Q: What does HSE06 hybrid DFT give for Ir2Sn2SeS (P-1) ((4,4) superlattice)?
A: The ρ is 10.51 g/cm^3, the mean nearest-neighbor separation is 2.463 Å, the a-axis lattice constant is 6.310 Å, the unit-cell edge length b is 6.334 Å, the lattice parameter c is 12.53 Å and the average distance d_avg from Se to the 4 nearest atoms is 2.518 Å.

Task: estimate the r2SCAN meta-GGA result for Al2Ga2N2PAs (Cm) (2 + 2 superlattice).
Answer: ρ 4.361 g/cm^3, mean nearest-neighbor separation 2.075 Å, a-axis lattice constant 9.956 Å, unit-cell edge length b 7.089 Å, lattice parameter c 7.064 Å and β (conventional cell) 90.05 deg

Task: estimate the r2SCAN meta-GGA result for Ni2Sn3 (P-3m1).
Answer: ρ 8.295 g/cm^3, mean nearest-neighbor separation 2.633 Å, a-axis lattice constant 4.248 Å, lattice parameter c 6.066 Å and average distance d_avg from Sn to the 6 nearest atoms 2.775 Å

Q: What does r2SCAN meta-GGA give for NiSnBiSb (Pm) ((1,1) superlattice)?
A: The ρ is 7.155 g/cm^3, the mean nearest-neighbor separation is 2.590 Å, the a-axis lattice constant is 7.306 Å, the unit-cell edge length b is 4.204 Å, the lattice parameter c is 7.678 Å and the β (conventional cell) is 90.21 deg.

Q: What does r2SCAN meta-GGA give for Y6ZnCdN2 (Pmma) (2 + 2 superlattice)?
A: The ρ is 5.666 g/cm^3, the mean nearest-neighbor separation is 2.564 Å, the a-axis lattice constant is 5.032 Å, the unit-cell edge length b is 8.553 Å, the lattice parameter c is 10.07 Å and the average distance d_avg from Zn to the 8 nearest atoms is 3.103 Å.

Q: What does r2SCAN meta-GGA give for Hf2Nb2C2SeS (P-6m2) ((1,1) superlattice)?
A: The ρ is 9.538 g/cm^3, the mean nearest-neighbor separation is 2.361 Å, the a-axis lattice constant is 3.383 Å, the lattice parameter c is 11.91 Å, the average distance d_avg from S to the 6 nearest atoms is 2.670 Å and the average distance d_avg from Se to the 6 nearest atoms is 2.719 Å.

Q: What does r2SCAN meta-GGA give for PdPtB (Pmn2_1) ((1,1) superlattice)?
A: The ρ is 13.36 g/cm^3, the mean nearest-neighbor separation is 2.120 Å, the a-axis lattice constant is 3.217 Å, the unit-cell edge length b is 4.452 Å, the lattice parameter c is 5.423 Å and the average distance d_avg from Pd to the 3 nearest atoms is 2.184 Å.

Task: estimate the DFT (PBEsol) result for Hf4Fe3Ir (P4/mmm).
Answer: ρ 14.47 g/cm^3, mean nearest-neighbor separation 2.693 Å, a-axis lattice constant 3.131 Å, lattice parameter c 12.56 Å and average distance d_avg from Hf to the 13 nearest atoms 2.868 Å

Task: estimate the DFT (PBEsol) result for Mo2Pd3Au3 (Pmmn) ((2,2) superlattice).
Answer: ρ 14.80 g/cm^3, mean nearest-neighbor separation 2.729 Å, a-axis lattice constant 3.937 Å, unit-cell edge length b 7.963 Å, lattice parameter c 7.891 Å and average distance d_avg from Au to the 12 nearest atoms 2.829 Å

Task: estimate the r2SCAN meta-GGA result for MgCdSc4O2 (R-3m) ((2,2) superlattice).
Answer: ρ 4.275 g/cm^3, mean nearest-neighbor separation 2.453 Å, a-axis lattice constant 3.233 Å, lattice parameter c 89.72 Å, average distance d_avg from Mg to the 12 nearest atoms 3.219 Å and average distance d_avg from Cd to the 12 nearest atoms 3.157 Å

Q: What does r2SCAN meta-GGA give for Lu6Al2CO (P4/mmm) ((1,1) superlattice)?
A: The ρ is 9.306 g/cm^3, the mean nearest-neighbor separation is 2.509 Å, the a-axis lattice constant is 4.659 Å, the lattice parameter c is 9.305 Å, the average distance d_avg from O to the 6 nearest atoms is 2.332 Å and the average distance d_avg from C to the 6 nearest atoms is 2.325 Å.

Q: What does r2SCAN meta-GGA give for Zr2PtCo3Si2Ge2 (Pm) ((2,2) superlattice)?
A: The ρ is 8.686 g/cm^3, the mean nearest-neighbor separation is 2.380 Å, the a-axis lattice constant is 7.787 Å, the unit-cell edge length b is 3.887 Å, the lattice parameter c is 9.547 Å and the β (conventional cell) is 90.11 deg.

Q: What does HSE06+D3 give for Al2SeSBrCl (Pm) (1 + 1 superlattice)?
A: The ρ is 2.974 g/cm^3, the mean nearest-neighbor separation is 2.224 Å, the a-axis lattice constant is 6.437 Å, the unit-cell edge length b is 3.719 Å, the lattice parameter c is 13.08 Å and the β (conventional cell) is 90.00 deg.

Q: What does r2SCAN meta-GGA give for Li2Cd2Ag (P4/n) ((2,2) superlattice)?
A: The ρ is 6.424 g/cm^3, the mean nearest-neighbor separation is 2.737 Å, the a-axis lattice constant is 7.255 Å, the lattice parameter c is 6.809 Å and the average distance d_avg from Cd to the 12 nearest atoms is 3.029 Å.

Task: estimate the r2SCAN meta-GGA result for LiCu2Pd2In (Imm2) ((1,1) superlattice).
Answer: ρ 8.319 g/cm^3, mean nearest-neighbor separation 2.591 Å, a-axis lattice constant 4.804 Å, unit-cell edge length b 5.519 Å, lattice parameter c 6.951 Å and average distance d_avg from Cu to the 6 nearest atoms 2.483 Å

Task: estimate the r2SCAN meta-GGA result for Y4AgAuMg2 (P4/nmm) ((2,2) superlattice).
Answer: ρ 5.856 g/cm^3, mean nearest-neighbor separation 3.187 Å, a-axis lattice constant 5.232 Å, lattice parameter c 14.69 Å, average distance d_avg from Au to the 8 nearest atoms 3.183 Å and average distance d_avg from Ag to the 8 nearest atoms 3.210 Å

Task: estimate the DFT (PBEsol) result for MnCo2Al2Ga2 (P4mm) ((1,1) superlattice).
Answer: ρ 6.726 g/cm^3, mean nearest-neighbor separation 2.426 Å, a-axis lattice constant 3.986 Å, lattice parameter c 5.692 Å, average distance d_avg from Ga to the 12 nearest atoms 2.644 Å and average distance d_avg from Al to the 12 nearest atoms 2.649 Å

Q: What does r2SCAN meta-GGA give for Ta3Nb3GaPt (R-3) ((2,2) superlattice)?
A: The ρ is 13.08 g/cm^3, the mean nearest-neighbor separation is 2.634 Å, the a-axis lattice constant is 7.306 Å, the lattice parameter c is 17.90 Å, the average distance d_avg from Nb to the 14 nearest atoms is 3.003 Å and the average distance d_avg from Ta to the 14 nearest atoms is 3.001 Å.

Task: estimate the rev-vdW-DF2 result for VSeS (P3m1) ((3,3) superlattice).
Answer: ρ 4.917 g/cm^3, mean nearest-neighbor separation 2.407 Å, a-axis lattice constant 3.255 Å, lattice parameter c 17.89 Å, average distance d_avg from Se to the 3 nearest atoms 2.477 Å and average distance d_avg from S to the 3 nearest atoms 2.355 Å

Task: estimate the HSE06 hybrid DFT result for Sr3CaCuAgSb2 (Pm) ((2,2) superlattice).
Answer: ρ 4.982 g/cm^3, mean nearest-neighbor separation 3.350 Å, a-axis lattice constant 7.824 Å, unit-cell edge length b 5.528 Å, lattice parameter c 11.06 Å and β (conventional cell) 90.00 deg

Task: estimate the HSE06 hybrid DFT result for BaLiCuO2 (P-4m2) ((2,2) superlattice).
Answer: ρ 4.899 g/cm^3, mean nearest-neighbor separation 1.978 Å, a-axis lattice constant 5.687 Å, lattice parameter c 10.05 Å, average distance d_avg from Cu to the 2 nearest atoms 1.836 Å and average distance d_avg from Li to the 2 nearest atoms 1.811 Å

Q: What does HSE06 hybrid DFT give for Pt2SnGeO2 (Pc) (2 + 2 superlattice)?
A: The ρ is 11.37 g/cm^3, the mean nearest-neighbor separation is 2.035 Å, the a-axis lattice constant is 11.27 Å, the unit-cell edge length b is 5.655 Å, the lattice parameter c is 5.622 Å and the β (conventional cell) is 90.00 deg.

Q: What does r2SCAN meta-GGA give for BaCa2Zn2CdIn (R3m) ((1,1) superlattice)?
A: The ρ is 4.559 g/cm^3, the mean nearest-neighbor separation is 3.016 Å, the a-axis lattice constant is 4.788 Å, the lattice parameter c is 31.68 Å, the average distance d_avg from In to the 3 nearest atoms is 2.764 Å and the average distance d_avg from Cd to the 3 nearest atoms is 2.764 Å.

Q: What does HSE06 hybrid DFT give for chalcopyrite CuAlTe2?
A: The ρ is 5.199 g/cm^3, the mean nearest-neighbor separation is 2.611 Å, the a-axis lattice constant is 6.066 Å, the lattice parameter c is 12.00 Å and the average distance d_avg from Al to the 4 nearest atoms is 2.631 Å.
In experiments on CuAlTe2 (I-42d), the density is 5.5 g/cm³ (chalcopyrite) and a = 5.96, c = 11.78 Å (experimental value quoted from Hahn et al.).

Q: What does HSE06 hybrid DFT give for BaCaZn2Bi2H2 (Pm) ((1,1) superlattice)?
A: The ρ is 6.599 g/cm^3, the mean nearest-neighbor separation is 2.184 Å, the a-axis lattice constant is 5.128 Å, the unit-cell edge length b is 4.555 Å, the lattice parameter c is 7.843 Å and the β (conventional cell) is 90.61 deg.

Q: What does r²SCAN+D3(BJ) give for TaNbS (P4mm) ((1,1) superlattice)?
A: The ρ is 10.06 g/cm^3, the mean nearest-neighbor separation is 2.571 Å, the a-axis lattice constant is 3.316 Å, the lattice parameter c is 9.179 Å, the average distance d_avg from Ta to the 4 nearest atoms is 2.654 Å and the average distance d_avg from Nb to the 4 nearest atoms is 2.644 Å.

Q: What does r2SCAN meta-GGA give for LiNaTaNbSe6 (Amm2) ((2,2) superlattice)?
A: The ρ is 3.744 g/cm^3, the mean nearest-neighbor separation is 2.465 Å, the a-axis lattice constant is 16.14 Å, the unit-cell edge length b is 7.412 Å, the lattice parameter c is 11.53 Å and the average distance d_avg from Ta to the 4 nearest atoms is 2.410 Å.

Task: estimate the r²SCAN+D3(BJ) result for WS2 (R-3m).
Answer: ρ 7.655 g/cm^3, mean nearest-neighbor separation 2.416 Å, a-axis lattice constant 3.203 Å, lattice parameter c 18.16 Å and average distance d_avg from W to the 6 nearest atoms 2.416 Å
Experiment gives WS2 (tungstenite, hexagonal, P63/mmc) a density of 7.5 g/cm³ (283 K).

Q: What does r2SCAN meta-GGA give for Li2TaNbO4 (P-6m2) ((1,1) superlattice)?
A: The ρ is 7.686 g/cm^3, the mean nearest-neighbor separation is 2.115 Å, the a-axis lattice constant is 2.898 Å, the lattice parameter c is 10.45 Å, the average distance d_avg from Nb to the 6 nearest atoms is 2.135 Å and the average distance d_avg from Ta to the 6 nearest atoms is 2.142 Å.

Q: What does r2SCAN meta-GGA give for Zr8MnNi (C2/m) ((2,2) superlattice)?
A: The ρ is 6.808 g/cm^3, the mean nearest-neighbor separation is 2.729 Å, the a-axis lattice constant is 11.09 Å, the unit-cell edge length b is 3.249 Å, the lattice parameter c is 22.85 Å and the β (conventional cell) is 90.57 deg.

Task: estimate the r2SCAN meta-GGA result for TaCoNiAl (P3m1) (3 + 3 superlattice).
Answer: ρ 10.34 g/cm^3, mean nearest-neighbor separation 2.548 Å, a-axis lattice constant 4.198 Å, lattice parameter c 10.28 Å, average distance d_avg from Co to the 8 nearest atoms 2.569 Å and average distance d_avg from Ni to the 8 nearest atoms 2.572 Å

Task: estimate the r2SCAN meta-GGA result for Pt2AuZn (P4/mmm).
Answer: ρ 17.65 g/cm^3, mean nearest-neighbor separation 2.778 Å, a-axis lattice constant 3.979 Å, lattice parameter c 3.879 Å and average distance d_avg from Pt to the 12 nearest atoms 2.790 Å